Simulation summary

1. D022 VNi₃: vdW-DF3-opt2 formation energy -0.3 eV/atom
2. A15 Zr₃Au: DFT (r2SCAN) lattice constant a 5.508 Å; vs experiment: a = 5.482 Å (A15)
3. YCu₂ (Imma): DFT (r2SCAN) bulk modulus 87 GPa
4. spinel CdCr2S4 (Fd-3m), on the r2SCAN structure: hybrid DFT (HSE06) calculated band gap 2.0 eV; vs experiment: optical gap 1.57 eV (spinel, optical measurements)
5. 3C-carborundum: r2SCAN+rVV10 bulk modulus 229 GPa; vs experiment: bulk modulus 221 GPa (zinc-blende (B3, 3C), powder, 300 K, in situ synchrotron XRD)
6. Ta₅Ge₃ (I4/mcm): revPBE lattice constant a 6.690 Å, lattice constant c 12.153 Å; vs experiment: a = 6.6, c = 12.01 Å (α, tetragonal)
7. Mg₃Al₂Si₃O₁₂ (Ia-3d): LAK volume 9 Å³/atom; vs experiment: volume 9.40 Å³/atom (diffraction)
8. A15 V3Si (Pm-3n): PBE+D3 net magnetic moment 0.0 μB/atom